Calculated properties

* LiAl₂O₂N (#26): r2SCAN+rVV10 bulk modulus B 132 GPa
* WCo₃Ge₄ (#146): r2SCAN bulk modulus B 168 GPa
* Hf7Au6Al2N5 (Cm): r2SCAN bulk modulus B 162 GPa
* Li2Cu2HgZnSnSiS8 (P2): r2SCAN bulk modulus B 58 GPa
* NaNi2SbAs2 (P63/mmc): r2SCAN bulk modulus B 66 GPa
* Mg₁₀Sb₂Te₇ (#5): r2SCAN+rVV10 bulk modulus B 38 GPa
* Mn₄GaSe₈ (#216): r2SCAN bulk modulus B 51 GPa
* Nb₂₄O₂₅ (#221): r2SCAN bulk modulus B 255 GPa
* Al7BN8 (Cm): r2SCAN bulk modulus B 221 GPa
* Ca2Bi2Mg2O9 (P-3c1): PBEsol bulk modulus B 116 GPa
* CoNi₁₂Ga₂Sb (#139): r2SCAN bulk modulus B 199 GPa
* RbBa4Nb13O22 (I4mm): r2SCAN bulk modulus B 166 GPa
* Pd₄AgHg₃ (#65): r2SCAN bulk modulus B 133 GPa
* Mg2SnO4 (P4122): r2SCAN+rVV10 bulk modulus B 150 GPa
* Heusler Ru₂HfSn: r2SCAN+rVV10 bulk modulus B 224 GPa
* ErScNi (#26): r2SCAN bulk modulus B 72 GPa
* Sc₂Zr₁₀Ga₄C₇I (#166): r2SCAN bulk modulus B 134 GPa
* Y2SnSb (R-3m): r2SCAN bulk modulus B 60 GPa
* Ca₆FeCr₅O₂₄ (#119): r2SCAN+U bulk modulus B 79 GPa
* KPb₃SnV₃O₁₂ (#147): r2SCAN bulk modulus B 39 GPa
* Zr₃N₄ (#15): r2SCAN bulk modulus B 190 GPa; vs experiment: Zr3N4 (I-43d): bulk modulus = 213 GPa (equation of state)
* MnTiW₄Se₁₂ (#174): r2SCAN bulk modulus B 33 GPa
* Pd₂Te₃ (#166): r2SCAN+rVV10 bulk modulus B 66 GPa
* Ca3Y3ScAl6Sn3O24 (R-3c): r2SCAN+rVV10 bulk modulus B 158 GPa